DFT results

NiAgAl3 (P3m1) (+2.4% biaxial strain in the (0001) plane) was studied in DFT-LDA, where its volume per atom equals 15.5 Å³/atom.
Within DFT (PBEsol), C1 Hf1 N2 Nb2 (P3m1, No. 156) is found to have a volume per atom of 11.0 Å³/atom.
Within DFT (r2SCAN), ordered Si0.5Ge2.5N4 (Pm, No. 6) is found to have a volume per atom of 12.0 Å³/atom.
Sr2PbSnO6 (Fm-3m) was studied in DFT (r2SCAN), where its volume per atom equals 14.3 Å³/atom.
delta′-NbN was studied in SCAN, where its volume per atom equals 10.6 Å³/atom. Experimentally, it has a volume of 10.55 Å³/atom (diffraction).
Within EAM (force field), Cu5 Ni2 (C2/m, No. 12) is found to have a volume per atom of 11.6 Å³/atom.
CuNi3Sn2Bi (Cm) was studied in DFT (PBE), where its volume per atom equals 17.8 Å³/atom.
antiperovskite Ca3PbO (Pm-3m, No. 221) was studied in r2SCAN+rVV10, where its volume per atom equals 22.6 Å³/atom. When it is measured, the volume is 22.77 Å³/atom (diffraction).
Within PET-OMat-S+D3(BJ) (machine-learned potential), M'-YTaO4 (P2/c) is found to have a volume per atom of 12.3 Å³/atom. In the lab, YTaO4 (P2/c) shows a volume of 12.25 Å³/atom (diffraction).
NiPt (R-3m) was studied in PET-OMat-S (machine-learned potential), where its volume per atom equals 13.5 Å³/atom.
Ag2 Ce1 Ga2 (I4/mmm, No. 139) was studied in DFT (PBEsol), where its volume per atom equals 19.6 Å³/atom.
Within PBE+D3(BJ), ordered MgGe0.5Sn0.5N2 (Pc, No. 7) is found to have a volume per atom of 13.0 Å³/atom.